First-principles data

Cu5Pt2Rh in I4/mmm, neutral Cu on the Pt site (Cu_Pt), 32-atom cell / DFT (r2SCAN) / average DOS within approximately ±0.4 eV of the Fermi level: 0.760 states/eV per atom
FeIr3Zn2 (010) surface in Cmmm, 12.7 Å film / DFT (r2SCAN) / specific surface energy: 2.4 J/m²
D022 VAl3 in I4/mmm, Ca substituting for V, 1 in 9 / DFT (PBEsol) / substitution energy E_sub: 2.0 eV
ZrNb2C3 in Immm, neutral C vacancy (site 1 of 2), 30-atom cell / hybrid DFT (HSE06) / average DOS within approximately ±0.4 eV of the Fermi level: 0.254 states/eV per atom
Ni3Ta4 in Cmmm, neutral Ta vacancy defect (v_Ta) (14-fold site), 28-atom cell / DFT (r2SCAN) / average DOS within approximately ±0.4 eV of the Fermi level: 0.888 states/eV per atom
AlAsO4 in Cmmm, (100) surface, 6.0 Å film / HSE12 / calculated E_gap: 1.2 eV
Sr3Pd4Sb4 in Immm, neutral Sr vacancy (12-fold site), 33-atom cell, from the pure elements / hybrid DFT (HSE06) (remark: doubtful: it includes the strain energy of another functional's geometry) / formation enthalpy: 3.9 eV
CdIn2S2Se2 in C2, Pb dopant on an In site (Pb_In) (site 1 of 2), 1 in 10 / DFT-LDA / net spin magnetisation per cell: 0.926 Bohr magnetons / maximum local spin moment: 0.189 Bohr magnetons
Ni6CuAgSnPb11 in Pm / HISS / average DOS within approximately ±0.4 eV of the Fermi level: 0.366 states/eV per atom / energy of mixing ΔE_mix (reference states: Ni6Cu2SnPb11 and Ni6Ag2SnPb11, both in space group Pm): 2.580 meV/atom
Ag2HgGeS2Te2 in Fmm2, neutral Hg vacancy, 32-atom cell / r2SCAN+SOC / average DOS within approximately ±0.4 eV of the Fermi level: 0.291 states/eV per atom
bismuth sulfobromide (BiSBr) in P2_1/m, nanosheet, 3 layers / HSE06+D3 / mean nearest-neighbour distance: 2.754 Å / thickness excluding van der Waals radii: 15.99 Å / mean layer spacing: 6.276 Å
B1 neptunium antimonide / HSE03 / calculated E_gap: 0.0 eV
Pb2Pd (100) surface in I4/mcm, 13.8 Å film / rev-vdW-DF2 / calculated E_gap: 0.0 eV [expt.: bulk Pb2Pd (I4/mcm): band gap = 0 eV (a metal, no gap)]
MgPb3S2SeTe in I4mm / PET-OMat-S (machine-learned potential) (remark: doubtful: the cell and its end members may not have kept one structure) / energy of mixing ΔE_mix (reference states: Pb4S2SeTe and Mg4S2SeTe, both in space group P4mm): 43.20 meV/atom
Ag2CuSbTe4 in I-42m / DFT (PBEsol) / lowest ω_opt(Γ) (< 0 if imaginary): 37.13 cm-1
tetragonal lanthanum vanadate, K dopant on a La site (K_La), 1 in 6 / DFT (PBEsol) (remark: doubtful) / calculated largest gap near EF: 3.128 eV [expt.: undoped LaVO4 (monoclinic monazite, P21/c): band gap = 3.5 eV (powder)]